First-principles data

crystal, space group, system, theory, remark, result, lab value
V2Ni, Fmmm, under biaxial strain of +1% in the (010) plane, PBEsol, -, cell volume per atom 12.0 A^3/atom, -
SrHgF4, P4/mmm, -, r2SCAN, -, density 6.598 g/cm^3; average nearest-neighbor distance 2.444 Å; mean interatomic distance between strontium and its 8 nearest neighbouring atoms 2.483 Å; mean interatomic distance between mercury and its 8 nearest neighbouring atoms 2.437 Å, -
V5Si, R-3m, -, r2SCAN, "doubtful: the cells may differ in a second way, such as a distortion that only some of them made, so their differences needn't come from the stated change", frequency of the lowest Γ-point optical mode (negative values denote imaginary frequencies) 110.6 1/cm, -
Nb3Au2, I4/mmm, uniaxially strained by +1.5% along [100], PBEsol, without LO-TO splitting, highest phonon wavenumber at q = 0 (without LO–TO splitting) 247 1/cm, -
K2SiAs2, Ibam, -, HSE06, -, lattice constant a 7.035 Å; b-axis length 13.33 Å; lattice parameter c 6.376 Å; density 2.845 g/cm^3; average nearest-neighbor distance 2.797 Å; mean interatomic distance between silicon and its 4 nearest neighbouring atoms 2.379 Å, "a = 6.999 Å (quoted from Hurng et al., on the paper's own axes)"
ordered MgS0.25Te0.75, Cm, under biaxial strain of -1% in the (001) plane, LDA, -, calculated smallest valence-to-conduction band gap at the same k-point 1.929 eV, -
W, Im-3m, +1.5% uniaxial strain along [110], PET-MAD-S 1.6 (machine-learned potential), -, cell volume per atom 16.0 A^3/atom, unstrained W (Im-3m): volume = 15.85 Å³/atom (diffraction)
BaIrGe, P4/nmm, -3% biaxial strain in the (001) plane, LDA, -, density of states within about 0.2 eV of the Fermi energy 0.761 states/eV per atom, -
In3YSb2Te6, Cm, -, LDA, doubtful: it includes the strain energy of another functional's geometry, ΔHf -0.34 eV atom⁻¹, -
ordered TaTe1.25Se0.75, Cm, -, HSE06+D3(BJ), -, calculated band gap 0.00 eV, -
Mn2RhB2, Cmmm, under +3% shear between [010] and [001], r2SCAN-L, -, magnetic moment 1.22 Bohr magnetons per atom, -
PtTiCu2, Cmmm, -, PET-OMat-S (machine-learned potential), -, arithmetic mean of the Voigt and Reuss shear moduli 49.64 GPa; Hill-averaged Young's modulus 134.8 GPa; ν_VRH 0.358; polycrystalline longitudinal sound velocity 4.520 km/s; S-wave velocity of the polycrystalline material 2.125 km/s; θD from the mean sound velocity 295.6 K, -